Simulation summary

## TlSmSiSe4 [P21/m]
r2SCAN+rVV10 results
b-axis hole mass m_h,b: 0.43 mₑ
hole effective mass at 17° from the normal to the ab plane: 2.0 mₑ
m_h* (17° from a): 2.5 mₑ

## C12H10Co2O11S2 [C2/c]
r2SCAN+rVV10 results
hole effective mass along the c axis: 29 mₑ

## PbMnInBr5 [C2/c]
r2SCAN+U+rVV10 results
hole effective mass at 11° from the a* axis: 5.0 mₑ
b-axis hole mass m_h,b: 6.6 mₑ
hole mass 11° off the c-axis: 16 mₑ

## tetragonal Fr2RbH3 (francium rubidium hydride) [I4/mmm, no. 139]
r2SCAN+rVV10 results
m* of holes parallel to the (001) plane: 0.62 mₑ
hole effective mass along the c axis: 1.5 mₑ

## CaSnSe3 [R-3]
r2SCAN+rVV10 results
m* of holes parallel to the (001) plane: 0.80 mₑ
hole effective mass along the c axis: 2.2 mₑ

## Sr2MgRhO5 [Cmc21]
r²SCAN results
hole effective mass along [100]: 2.0 mₑ
b-axis hole mass m_h,b: 11 mₑ
hole effective mass along the c axis: 17 mₑ

## monoclinic Rb3Sb2Br9 [P21/c, no. 14]
r2SCAN+rVV10 results
hole effective mass at 4° from the normal to the ab plane: 0.68 mₑ
b-axis hole mass m_h,b: 1.8 mₑ
m_h* (4° from a): 2.2 mₑ

## 2H-MoSe2
r2SCAN+rVV10 results
m* of holes parallel to the (001) plane: 0.94 mₑ
hole effective mass along the c axis: 1.0 mₑ
experiment: MoSe2 (P63/mmc): hole mass 0.6 m_e (monolayer, 80 K, micro-ARPES)

## rhombohedral Li3Mg5GeBi3 [R3m, no. 160]
r2SCAN+rVV10 results
m* of holes parallel to the (001) plane: 0.33 mₑ
hole effective mass along the c axis: 0.77 mₑ

## triclinic Na6BiF12 (sodium bismuth fluoride) [P-1, no. 2]
r²SCAN results
effective mass of holes in a direction inclined at 6° to [10−1]: 39 mₑ

## PuS2I2 [C2/m]
r2SCAN+rVV10 results
effective hole mass along the ab-plane normal: 3.8 mₑ
hole effective mass along [100]: 9.7 mₑ
b-axis hole mass m_h,b: 12 mₑ

## monoclinic BaSn2O3 (barium tin oxide) [C2/c, no. 15]
r²SCAN results
hole mass 7° off the c-axis: 0.32 mₑ
b-axis hole mass m_h,b: 2.1 mₑ
hole effective mass at 7° from the a* axis: 2.7 mₑ

## monoclinic Na2Li3AuO4 (sodium lithium gold oxide) [C2/m, no. 12]
r²SCAN results
effective mass of holes in a direction inclined at 2° to [101]: 1.8 mₑ
b-axis hole mass m_h,b: 3.2 mₑ
effective mass of holes in the [10−1] direction: 7.7 mₑ

## TlLuMnSe3 [Cmcm]
r2SCAN+rVV10 results
b-axis hole mass m_h,b: 0.75 mₑ
hole effective mass along [100]: 0.94 mₑ
hole effective mass along the c axis: 1.9 mₑ

## monoclinic CH4LaNaO7P2 [P21/c, no. 14]
r2SCAN+rVV10 results
b-axis hole mass m_h,b: 7.0 mₑ
m_h* (9° from a): 15 mₑ
hole effective mass at 9° from the normal to the ab plane: 22 mₑ

## monoclinic PuTl2I4Br2 [C2/m, no. 12]
r2SCAN+rVV10 results
b-axis hole mass m_h,b: 0.40 mₑ
hole effective mass at 12° from the normal to the ab plane: 6.8 mₑ
m_h* (12° from a): 13 mₑ

## orthorhombic BiCdFeO4 (bismuth cadmium iron oxide) [Cmcm, no. 63]
r2SCAN+U results
b-axis hole mass m_h,b: 0.93 mₑ
hole effective mass along the c axis: 1.3 mₑ
hole effective mass along [100]: 4.0 mₑ

## monoclinic C12H16Br2CuN4O4 [P21/c, no. 14]
r2SCAN+rVV10 results
b-axis hole mass m_h,b: 38 mₑ

## orthorhombic Rb2Ni2PdS4 (rubidium nickel palladium sulfide) [Fmmm, no. 69]
r²SCAN results
hole effective mass along [100]: 2.3 mₑ
b-axis hole mass m_h,b: 4.0 mₑ
hole effective mass along the c axis: 37 mₑ

## Li3FeV(PO4)2F2 [P-1]
r2SCAN+U results
effective mass of holes in a direction inclined at 19° to [10−1]: 46 mₑ

## orthorhombic SrAuNpTe3 (strontium gold neptunium telluride) [Cmcm, no. 63]
r2SCAN+rVV10 results
b-axis hole mass m_h,b: 0.47 mₑ
hole effective mass along the c axis: 1.1 mₑ
hole effective mass along [100]: 1.2 mₑ

## orthorhombic ordered K1.5Na0.5S [Ibam, no. 72]
r2SCAN+rVV10 results
hole effective mass along the c axis: 6.5 mₑ
hole effective mass along [100]: 9.6 mₑ
b-axis hole mass m_h,b: 42 mₑ

## monoclinic Na2TlCrCl8 (sodium thallium chromium chloride) [P2/m, no. 10]
r2SCAN+U+rVV10 results
effective hole mass along the ab-plane normal: 2.3 mₑ
hole effective mass along [100]: 16 mₑ

## triclinic Mg4TiN4 (magnesium titanium nitride) [P-1, no. 2]
r²SCAN results
m_h* (45° from a): 1.7 mₑ
hole effective mass at 44° from the a* axis: 5.9 mₑ
hole effective mass at 18° from the b axis: 11 mₑ

## monoclinic LuSbI6 [C2, no. 5]
r2SCAN+rVV10 results
hole effective mass at 9° from the a* axis: 0.77 mₑ
hole mass 9° off the c-axis: 1.5 mₑ
b-axis hole mass m_h,b: 1.7 mₑ

## monoclinic LuCl3 (lutetium chloride) [C2/m, no. 12]
r2SCAN+rVV10 results
hole effective mass at 3° from the normal to the ab plane: 0.80 mₑ
m_h* (3° from a): 4.2 mₑ
b-axis hole mass m_h,b: 4.9 mₑ

## monoclinic Rb3Na2ReO6 (rubidium sodium rhenium oxide) [C2/m, no. 12]
r²SCAN results
effective mass of holes in a direction inclined at 2° to [101]: 2.3 mₑ
b-axis hole mass m_h,b: 24 mₑ

## monoclinic C12H11Cl2MnN5O [Cc, no. 9]
r2SCAN+rVV10 results
hole effective mass along the c axis: 6.4 mₑ

## monoclinic RbCaVS4 (rubidium calcium vanadium sulfide) [P21/m, no. 11]
r2SCAN+rVV10 results
b-axis hole mass m_h,b: 0.51 mₑ
m_h* (5° from a): 2.2 mₑ
hole effective mass at 5° from the normal to the ab plane: 24 mₑ

## hoernesite (Mg3(AsO4)2·8H2O)
r2SCAN+rVV10 results
hole mass 4° off the c-axis: 15 mₑ
hole effective mass at 4° from the a* axis: 24 mₑ
b-axis hole mass m_h,b: 32 mₑ

## tetragonal RbCeSe4 (rubidium cerium selenide) [P4/nbm, no. 125]
r2SCAN+rVV10 results
m* of holes parallel to the (001) plane: 3.5 mₑ

## triclinic Na2CeCuF8 (sodium cerium copper fluoride) [P-1, no. 2]
r²SCAN results
hole effective mass along [100]: 2.1 mₑ